At the DFT-PBEsol level, Cs1 Lu1 Mn2 O6 in P-6m2, #187 (under 6 GPa pressure) shows a net moment of 0.51 μB/atom.
At the DFT-PBEsol level, molybdenum phosphide in P6₃/mmc, #194 (optimized from the NiAs prototype) shows a density of states within about 0.2 eV of the Fermi level of 0.431 states/eV per atom, a mean Fermi velocity of 5.883 10⁵ m/s and an energy relative to the WC type structure of 53.66 meV/atom.
At the HSE06@PBE level, fluorite-type strontium chloride in Fm-3m, #225 (strained +2.25% in shear between [110] and [001]) shows a computed band gap of 6.47 eV. Experiment gives unstrained SrCl2 (Fm-3m) a band gap of 7.5 eV (Cl K and L2).
At the DFT-PBE level, Bi2 Br1 Dy1 O4 in P4/mmm, #123 (using the DyBi₂O₄Cl cell parameters) shows a net moment of 0.63 μB/atom.
At the PBE+U level, Fe6 O13 Sr4 in Fmm2, #42 shows an energy of formation of -2.21 eV/atom.
At the DFT-PBEsol level, Co8Sb3As in P4mm (no spin) (remark: doubtful) shows a volume of 13.3 Å³/atom.
According to DFT-PBEsol, O6 Pb1 Sr1 Ti2 in Fm-3m, #225 (-2% strain applied along the [001] axis) has an energy relative to the unstrained cell of 4.588 meV/atom and a uniaxial stress, positive in tension of -6.045 GPa.
At the PET-OMAD-S (machine-learned potential) level, Ga1 In2 S3 in P-3m1, #164 shows a shear modulus (Hill average) of 20.32 GPa, a Young's modulus (Hill average) of 54.02 GPa, an elastic constant C11 of 90.48 GPa, an elastic constant C12 of 44.78 GPa, an elastic constant C13 of 41.51 GPa and an elastic constant C33 of 55.41 GPa.
According to MACE-MPA-0+D3(BJ) (machine-learned potential), Al1 La2 O6 Sc1 in I4/m, #87 (+1% strain applied along the [100] axis) has an energy relative to the unstrained cell of 0.875 meV/atom and a uniaxial stress, positive in tension of 2.323 GPa.
According to DFT-r2SCAN, chromium dioxide in Pnma, #62 (ferromagnetic) has a net moment of 0.67 μB/atom. In the lab, CrO2 (P42/mnm) shows a saturation moment per atom of 0.677 μB (extrapolated to 0 K).
According to vdW-DF-cx, magnesium silicide in Fm-3m, #225 has an energy of formation of -0.16 eV/atom. As measured, it has a formation enthalpy of -67 kJ/mol.
At the DFT-PBE level, theta-Al2O3 in C2/m shows a density of 3.507 g/cm³, a mean distance to the nearest neighbour of 1.803 Å, a lattice constant a of 11.94 Å, a lattice constant b of 2.941 Å, a lattice constant c of 5.671 Å and a β of the conventional cell of 104.0 °. Measurements on it find a density of 3600 kg/m³ (θ, approximate value) and a = 11.854, b = 2.904, c = 5.622 Å (neutron powder diffraction, on the paper's own axes).